When Au (Fm-3m) is measured, the volume is 16.88 Å³/atom (293 K, diffraction). At the DFT (r2SCAN) level, Au (#225) shows a volume of 17.6 Å³/atom.

At the DFT (r2SCAN) level, Ag3 Au9 Mg2 Pd2 (#5) shows a crystallographic density D_x of 14.35 g cm⁻³, a lattice parameter β (conventional cell) of 90.15 °, an average distance between Au and its 12 nearest neighbours of 2.906 angstrom and an average distance between Ag and its 12 nearest neighbours of 2.890 angstrom.

At the hybrid DFT (HSE06) level, Te substituting for Se in Cu2HgGeS3Se (Cm) (1 in 4) shows a ΔE_sub of 0.52 eV.

Experiment gives W0.5Mo0.5S2 (alloy, P63/mmc) a band gap of 2.2 eV (1 layer, 300 K, scanning tunnelling spectroscopy). At the rVV10 level, a nanosheet of ordered W0.5Mo0.5S2 (#35) (1L nanosheet) shows a calculated electronic band gap of 1.66 eV.

According to r2SCAN+SOC, V substituting for W in Zr3WN6 (Cmc21) (1 in 4) (remark: doubtful: it includes the strain energy of another functional's geometry) has a ΔE_sub of 0.23 eV.

According to TM, a neutral W vacancy (site 3 of 3) in TaVW4Mo2 (P-4m2) (32-atom cell, from the pure elements) (remark: doubtful: it includes the strain energy of another functional's geometry) has a formation energy of 4.35 eV.

According to vdW-DF3-opt2, the point defect B_Al (site 3 of 3) in ordered In0.125Ga0.5Al0.375N (#8) (1 out of 9) (remark: doubtful: it includes the strain energy of another functional's geometry) has a ΔE_sub of 2.34 eV.

At the HSE12 level, a (110) slab of B2 N1 P1 (#26) (12.5 Å thin film) shows an ionisation energy of 5.77 eV.